Crystal  Symmetry  Case  Theory  Result  experiment
monoclinic BiHg₄S₂Cl₅  P2₁  -  hybrid DFT (HSE06)  theoretical minimum direct band gap 3.27 eV; theoretical band gap in the presence of spin-orbit coupling 2.64 eV  band gap 2.52 eV (powder, diffuse reflectance)
trigonal Tm₂O₂S  P3̄m1  -  the study of doping limits (r2SCAN, against HSE06's band edges)  n-type Fermi-level pinning position below the conduction band edge -0.54 eV; p-type pinning level E_pin − E_VBM -0.08 eV  -
tetragonal intermetallic ZrHg  P4/mmm  -  DFT (r2SCAN)  bulk modulus K 111 GPa  -
tetragonal AgMg₂AlSe₄ (silver magnesium aluminum selenide)  I4̄2m  neutral Se vacancy, Se-rich  DFT (r2SCAN)  defect formation enthalpy ΔH_f 3.5 eV  -
trigonal InSnS₃ (indium tin sulfide)  P3̄1m  -  r2SCAN+rVV10  mass per unit volume 4.46 g/cm^3; signed distance to the hull of all other phases (positive above) 156 meV/atom; energy of cohesion 3.56 eV/atom  -
Co3Pd5  Cmmm  -  r2SCAN+rVV10  total magnetic moment per atom 1.0 μ_B/atom  -
tetragonal Pt₅CdP (platinum cadmium phosphide)  P4/mmm  -  DFT (r2SCAN)  bulk modulus K 219 GPa  -
tetragonal intermetallic Zr₂AuBe₂  P4/mbm  -  DFT (r2SCAN)  total magnetic moment per atom 0.0 μ_B/atom  -